- Cu4In4Se5S3 (Imm2): PET-MAD-S 1.6 (machine-learned potential) bulk modulus 62 GPa
- Al$_4$NiPt$_2$ (#166): SevenNet-0 (machine-learned potential) bulk modulus 132 GPa
- Ni$_5$Ti$_3$ (#38): MACE-MPA-0 (machine-learned potential) bulk modulus 155 GPa
- HfLa$_2$MgO$_6$ (#14): SevenNet-0 (machine-learned potential) bulk modulus 138 GPa
- ZnSc$_3$S (#63): PET-MAD-S 1.6 (machine-learned potential) bulk modulus 70 GPa
- RhCr$_2$N (#160): MACE-MPA-0 (machine-learned potential) bulk modulus 187 GPa
- ZrScMg (#107): PET-OMat-S (machine-learned potential) bulk modulus 54 GPa
- Sr2BiI (R-3m): PET-MAD-S 1.6 (machine-learned potential) bulk modulus 21 GPa
- Zr3TiPt4Pd8 (I4/mmm): DFT (PBEsol) bulk modulus 217 GPa
- Al$_4$CoIr$_2$ (#166): SevenNet-l3i5 (machine-learned potential) bulk modulus 176 GPa
- Nb$_2$CSi (#194): DFT (PBEsol) bulk modulus 222 GPa
- Nb$_2$Ti$_3$ (#139): DFT (PBEsol) bulk modulus 137 GPa [experiment: Nb2Ti3 (alloy, Im-3m): bulk modulus 127 GPa (ultrasonic pulse-echo)]
- KCuTe (P-6m2): SevenNet-l3i5 (machine-learned potential) bulk modulus 27 GPa
- cubic BaSnO3 (Pm-3m): DFT (PBEsol) bulk modulus 152 GPa [experiment: bulk modulus 145.87 GPa (cubic, ceramic, 298 K, about 95% dense, derived from measured E and G)]
- Al$_4$Co$_3$ (#166): EAM (force field) bulk modulus 140 GPa
- Al$_3$PdCa$_2$SrGe$_2$ (#38): MACE-MPA-0 (machine-learned potential) bulk modulus 56 GPa